Simulation summary

triclinic Cu2InGaTe2Se2 (P1) by HISS => mean electron mass 0.12 m_e
RhNi2Al3 (P-3m1) by HSE06 => theoretical band gap 0.00 eV
In6SeS3 (Pm) by PBEsol => volume 24.3 Å³/atom
YCo2P2 (I4/mmm), -1.6% biaxial strain in the (100) plane by vdW-DF-cx => density of states within about 0.2 eV of the Fermi level 0.492 states/eV per atom, spin polarisation near the Fermi level -11.56 %, largest spin moment on one atom 0.618 μB
AgCuHgSnS4 (I-4) by r²SCAN => lattice constant a 5.737 Å, lattice constant c 11.15 Å, density 5.604 g/cm³, mean distance to the nearest neighbour 2.378 Å
rhombohedral ordered Sr0.5Ca1.5P (R-3m) by HSE06+D3(BJ) => elastic constant C33 28.79 GPa, elastic constant C44 6.29 GPa, highest zone-centre vibration of the computed cell 298.8 cm⁻¹, energy of mixing from Sr2P and Ca2P in the R-3m structure 1.276 meV/atom, Poisson's ratio (Hill average) 0.268, longitudinal speed of sound in a polycrystal 4.237 km/s
rhombohedral NaCaTeI (R3m) by HSE06 => theoretical smallest direct gap 3.421 eV
ZrPtSSe3 (P3m1) by HSE06+D3(BJ) => volume 21.3 Å³/atom
triclinic Sr6Al4As5P3 (P1) by LDA (remark: doubtful: it includes the strain energy of another functional's geometry) => energy of formation -1.01 eV/atom
triclinic PbHfSe3 (P-1) by PBEsol => energy of formation -0.88 eV/atom
L10 FePt by HSE06 => energy of formation -0.54 eV/atom; vs experimental value: formation enthalpy -45.9 kJ/mol (give or take 0.02)
tetragonal NbFe2 (I4/mmm) by PBEsol => lowest optical phonon at the zone centre (negative if imaginary) 196.7 cm⁻¹